Simulation summary

Ba3NiTa2O9 (barium nickel tantalum oxide) in No. 164 by r²SCAN+U → calculated band gap 3.98 eV
AlN (aluminum nitride), at the r²SCAN equilibrium geometry by LC-ωPBE → calculated band gap 11.12 eV; vs experiment: band gap 6.2 eV (wurtzite, 300 K, direct)
alpha-CsCl by B3LYP → highest phonon at Γ with LO-TO splitting 141 cm⁻¹, LO phonon at Γ 141 cm⁻¹; vs experiment: zone-centre LO phonon 165 cm⁻¹ (CsCl type, infrared reflectivity oscillator fit)
Ba5In4Te4S7 in No. 44 by optB88-vdW → volume 32.0 Å³/atom; vs experiment: volume 31.43 Å³/atom (293 K, diffraction)
InBr (indium bromide) in No. 63 by BEEF-vdW, with its ensemble's spread → formation energy -0.78 eV/atom; vs experiment: formation enthalpy -175 kJ/mol (298 K)
cattierite (CoS2) by PET-OMat, Reuss's bound at 300 K, on a structure that the potential relaxed and DFT didn't → bulk modulus 121 GPa; vs experiment: bulk modulus 118.3 GPa (cattierite, single crystal, linear P-V fit to 3.6 GPa, static compression)
wurtzite BeO in P63mc by r²SCAN+D3 → bulk modulus 230 GPa; vs experiment: bulk modulus 220 GPa (room temperature or extrapolated to static limit)
CsYHgSe3 in Cmcm by hybrid DFT (HSE06) → calculated band gap 2.33 eV; vs experiment: band gap 2.54 eV (orthorhombic, single crystal, (001) face, measured on (001) crystal face)
lacunar spinel AlV4S8 in No. 216 by B3LYP → calculated band gap 1.65 eV
Rb2Zn3(SeO3)4 in P21/c by PBE0 → volume 18.4 Å³/atom; vs experiment: volume 17.32 Å³/atom (293 K, diffraction)
bixbyite Y2O3 by hybrid DFT (HSE06) → formation energy -3.72 eV/atom; vs experiment: formation enthalpy -455.4 kcal/mol, or -3.95 eV/atom (cubic, 298 K)
rock-salt SrSe by r²SCAN+rVV10 → highest phonon at Γ with LO-TO splitting 206 cm⁻¹, LO phonon at Γ 206 cm⁻¹; vs experiment: zone-centre LO phonon 201 cm⁻¹
hcp CrH by DFT (r2SCAN) → lattice constant a 2.814 Å, lattice constant c 4.538 Å; vs experiment: a = 2.719, c = 4.433 Å (powder, 8 K, neutron diffraction)
BaV2O6·H2O in No. 19 by SCAN → formation energy -2.43 eV/atom
FeSi-type MnSi by DFT (r2SCAN) → formation energy -0.32 eV/atom; vs experiment: formation enthalpy -58.62 kJ/mol
B2 TiNi by vdW-DF2 → formation energy -0.38 eV/atom; vs experiment: formation enthalpy -62.19 kJ/mol (solution calorimetry in liquid Al)
BaTiSi3O9 in P-6c2 by rev-vdW-DF2 → formation energy -3.07 eV/atom
KEuGeS4 in No. 4 by revPBE+D3 → volume 24.8 Å³/atom; vs experiment: volume 25.33 Å³/atom (167 K, diffraction)
CsCl-type CsBr by PBE+D3 → lattice constant a 4.304 Å; vs experiment: a = 4.3 Å (CsCl type)
Be3Mn4Si3O12S in No. 218 by AM05 (remark: in its own antiferromagnetic order) → net magnetic moment 0.00 μB/atom
cubic Mg2Sn by hybrid DFT (HSE06) → formation energy -0.24 eV/atom; vs experiment: formation enthalpy -76.57 kJ/mol, or -0.2645 eV/atom
FeOCl in No. 59 by r²SCAN+D4 → spin moment of Fe 3.73 μB
theta-Fe4Al13 in No. 12 by revPBE → volume 14.6 Å³/atom
cubic CoSe2 in No. 205 by PBE+U → spin moment of Co 1.32 μB
CdCr2Se4 spinel by optB86b-vdW → bulk modulus 71 GPa; vs experiment: bulk modulus 81 GPa (powder, 300 K, synchrotron XRD in helium)
B3 BeS by hybrid DFT (HSE06) → calculated band gap 4.08 eV; vs experiment: band gap 5.5 eV
MgBr2 (magnesium bromide) in No. 164 by HSE06+D3 → lattice constant a 3.796 Å, lattice constant c 6.136 Å; vs experiment: a = 3.822, c = 6.269 Å (hexagonal)
211 MAX phase Ta2AlC by revPBE → volume 14.6 Å³/atom
Pb2NbO2(SeO3)2Cl in No. 4 by HSE06+D3 → formation energy -1.46 eV/atom
Ba5Ta4O15 (barium tantalum oxide) in No. 164, at the r²SCAN equilibrium geometry by r²SCAN0 → calculated band gap 5.59 eV; vs experiment: optical gap 4.06 eV (undoped)
FeB-type YNi by PBE+D3 → lattice constant a 6.975 Å, lattice constant b 4.155 Å, lattice constant c 5.376 Å; vs experiment: a = 7.12 Å (single crystal, single-crystal rotation and Weissenberg X-ray photographs, on the paper's own axes)
AlAs (aluminum arsenide) by revPBE+D3 → highest phonon at Γ with LO-TO splitting 403 cm⁻¹, LO phonon at Γ 403 cm⁻¹; vs experiment: zone-centre LO phonon 404 cm⁻¹ (300 K)